Within BLYP, rutile vanadium dioxide is found to have a net spin moment of 0.33 μ_B/atom.

Cs2PbGeI6 (P4/mmm, No. 123) (P = 3 GPa) was studied in AM05, where its orientationally averaged effective hole mass (harmonic average) equals 0.042 m_0.

Within MACE-MPA-0 (machine-learned potential), TiMn4Al8 (I4/mmm, No. 139) is found to have a C44 of 62.81 GPa.

Au3AgSb (P2/m) (on the lattice of Au3InSb) was studied in LDA, where its DOS within ~0.2 eV of E_F equals 0.347 states/eV per atom.

Within LAK, Tl2CO (P3m1, No. 156) (remark: doubtful: it includes the strain energy of another functional's geometry) is found to have an E_f of 0.56 eV per atom.

Measurements on GeO2 (P3221) find a volume of 13.54 Å³/atom (298 K, diffraction). alpha-quartz germanium dioxide was studied in PET-OMat-S+D3(BJ) (machine-learned potential), where its average volume per atom equals 13.7 Å³/atom.

Hf2TiVN4 (Cmmm, No. 65) (biaxially strained by +2% in the (001) plane, cell otherwise fixed) was studied in PBEsol, where its calculated band gap equals 0.00 eV.

Zn3SSe2 (P4/nmm, No. 129) was studied in HSE06, where its calculated band gap equals 2.79 eV.

Within PBE+D3(BJ), InGa3Se4 (P3m1, No. 156) is found to have an incompressibility of 30 GPa.

Within PBE, SnTeSeO8 (P3m1, No. 156) is found to have a calculated lowest direct band-gap energy E_dir of 1.036 eV.

Experiment gives unstrained SiC (3-layer polytype, F-43m) a highest zone-centre phonon of 795 cm⁻¹ (Raman). 2H-silicon carbide (-0.5% isotropic strain within the (0001) plane) was studied in PBE (remark: without LO-TO splitting), where its ω_max(Γ) equals 820 cm-1.

Pb2CoCdO4 (P4/mmm, No. 123) was studied in PBEsol, where its DOS within ~0.2 eV of E_F equals 0.588 states/eV per atom and its spin polarization near E_F equals -58.93 %.

Within GFN1-xTB (tight binding), α-silicon nitride (+1% isotropic strain within the (0001) plane) (remark: doubtful) is found to have an orientationally averaged effective hole mass (harmonic average) of 2.513 m_0.

Measurements on unstrained Sc2O3 (Ia-3) find a band gap of 6.3 eV. Sc2O3 (R-3c) (-2% uniaxial strain along [0001]) was studied in PBEsol, where its calculated band gap equals 4.12 eV.

AlWN2 (P-3m1, No. 164) was studied in PBE, where its E_f equals -0.60 eV per atom.

A nanosheet of gallium telluride (+3% in-plane uniaxial strain perpendicular to the shortest lattice vector) was studied in PBEsol, where its valence band maximum below the vacuum level equals 5.30 eV.